crystal & symmetry & case & functional & remark & theoretical VBM–CBM gap [eV] & expt. \\
\hline
FeSbSe (010) & P2_1/c, No. 14 & 9.0 Å film & HSE06 & - & 0.16 & - \\
Hf2Ni3Cu4 & C2/m & (001) surface, 12.0 Å film & HSE06 & - & 0.00 & - \\
ZrSe2 & Pca21 & (100) surface, 6.7 Å film & HSE06@PBE & - & 1.77 & bulk ZrSe2 (1T, P-3m1): band gap 1.2 eV \\
KRbCl4F2 & P4/mmm, No. 123 & - & HSE12 & - & 4.70 & - \\
Ag4Zn5 (100) & I4/mmm, No. 139 & 8.2 Å film & HSE06 & - & 0.00 & - \\
RbPtO6I (11-20) & P312, No. 149 & 5.2 Å film & PBEsol & - & 1.04 & - \\
TaIr3 (0001) & R-3m, No. 166 & 4.5 Å film & HSE12s & - & 0.00 & - \\
ScAgGa (100) & Immm, No. 71 & 6.7 Å film & r2SCAN & - & 0.00 & - \\
ordered Hf0.5Ti0.5S2 & C2/m, No. 12 & nanosheet, 2 layers & rVV10 & doubtful: the cells may differ in a second way, such as a distortion that only some of them made, so their differences needn't come from the stated change & 0.45 & - \\
Ag3Cu (10-10) & P6_3/mmc, No. 194 & 9.7 Å film & r2SCAN & - & 0.00 & - \\
CaY2Ru & - & (110) slab, about 10 Å thick (on the ordered crystal's own axes), with Ba for the outermost Ca & r2SCAN & - & 0.00 & - \\
Sn2Ge3C (11-20) & P3m1, No. 156 & 7.9 Å film & PBEsol & - & 0.00 & - \\
ordered ZnS0.5Se0.5 & I-42d, No. 122 & - & TM & - & 1.91 & - \\
Pt2AgB (100) & P2_1/m, No. 11 & 11.2 Å film & HSE06 & - & 0.00 & - \\
Ta6W5Mo (010) & Immm, No. 71 & 6.8 Å film & HISS & - & 0.00 & - \\
Pu2TaRh9 & P-3m1 & (0001) surface, 13.6 Å film & LDA & - & 0.00 & - \\
Al2TaNbO8 & Cm & - & GW (G0W0@PBEsol) & - & 5.83 & - \\
MgIrZn & I4mm & (110) surface, 8.9 Å film & HSE06 & - & 0.00 & - \\
Cd5ZnSe6 (10-10) & P31m, No. 157 & 6.4 Å film & HSE06 & - & 2.64 & - \\
Pd5Zn (10-10) & P-62m, No. 189 & 4.1 Å film & HSE06 & - & 0.00 & - \\
Li3LaAs2 & - & (10-10) slab, about 11 Å thick, with Na for the outermost Li & PBEsol & doubtful: the gap is so narrow that the bands may be crossed or inverted & 0.13 & - \\
CaAs2 & P2_1/m, No. 11 & - & HSE06 & - & 0.00 & - \\
CsZnInP2 (010) & C2/m, No. 12 & 6.2 Å film & HISS & - & 0.70 & - \\
L21 HfNi2Ga (110) & - & 8.5 Å film & rMGGAC & - & 0.00 & - \\
SrPdZnSn2 & - & (100) slab, about 9 Å thick (on the ordered crystal's own axes), with Pt for the outermost Pd & PBEsol & - & 0.00 & - \\
Y3ScIn4 (110) & P4/mmm, No. 123 & 10.3 Å film & HSE06 & - & 0.00 & - \\
Sc2Ge2Se5 & Cm & (010) surface, 10.9 Å film & LDA & - & 1.47 & - \\
Cu2CdGeS3Te & Cm, No. 8 & - & WC & - & 0.15 & - \\
WCr3 & Fm-3m, No. 225 & - & HSE06 & - & 0.00 & - \\
FeZn2 & I41/amd & (001) surface, 10.9 Å film & r2SCAN & - & 0.00 & - \\
CdI2-type silicon(IV) sulfide & P-3m1, No. 164 & - & LDA & - & 1.20 & - \\
Sc3AuAl2 (110) & P4/mmm, No. 123 & 9.6 Å film & HSE06 & - & 0.00 & - \\